Simulation summary

BeSnPAs [I212121] | GGA-PBEsol | elastic Debye temperature 379.2 K
Ga2Cu2ZrY [P-6m2] | PET-MAD-S 1.6 (machine-learned potential) (remark: without LO-TO splitting) | highest zone-center phonon frequency 227 cm-1
Ag2CuSc [P4mm] | DFT-LDA | volume 16.0 Å³/atom
Sn2Pb2SSe3 [Pmm2], -1.5% uniaxial strain along [010] | r2SCAN meta-GGA | lowest optical phonon at the zone centre (negative if imaginary) -101.8 cm⁻¹
ordered Sn0.2Si0.8 [Imma] | mTASK | density of states within about 0.2 eV of the Fermi level 0.051 states/eV per atom
In2S3 [C2/m] | r²SCAN+rVV10 | calculated smallest direct gap 1.362 eV; vs measured: In2S3 (β, tetragonal, spinel type, I41/amd): smallest direct gap 2.03 eV
TiNa2K2Te4 [C222], -2% biaxial strain in the (100) plane | HISS | calculated smallest direct gap 2.448 eV | energy relative to the unstrained cell 1.503 meV/atom | mean in-plane stress, positive in tension -0.292 GPa
Hf2SiC [P63/mmc], on the lattice of Hf2SiN | MS2 | density of states within about 0.2 eV of the Fermi level 0.270 states/eV per atom
In2CdSiO6 [R3] | r2SCAN meta-GGA | static dielectric constant 13.6
ordered Sr0.5Ca0.5F2 [P4/mmm], 1 + 1 superlattice | GGA-PBEsol | mean lattice thermal conductivity at 300 K 4.682 W/(m K) | lattice thermal conductivity across the c axis at 300 K 5.121 W/(m K) | lattice thermal conductivity along the c axis at 300 K 3.804 W/(m K) | mean lattice thermal conductivity at 300 K with a single isotope of each element 4.689 W/(m K); vs measured: Sr0.5Ca0.5F2 (alloy, Fm-3m): thermal conductivity 3.38 W/(m K) (295 K)
Cu2La6SiGeSe14 [P3], -1.2% uniaxial strain along [1-100] | r²SCAN0 | calculated smallest direct gap 3.462 eV
YAlAs2 [P3m1] | vdW-DF2 | calculated band gap 0.80 eV
Sn7S5SeTe [R3m] | r2SCAN meta-GGA | formation energy -0.38 eV/atom
Rh3CuAl4 [P4/mmm] | r2SCAN meta-GGA | formation energy -0.94 eV/atom
Sc3As2S [Immm] | r2SCAN meta-GGA (remark: without LO-TO splitting) | highest zone-center phonon frequency 277 cm-1
Ba3NF3 [P21/m] | HSE06 hybrid DFT | lowest optical phonon at the zone centre (negative if imaginary) 39.09 cm⁻¹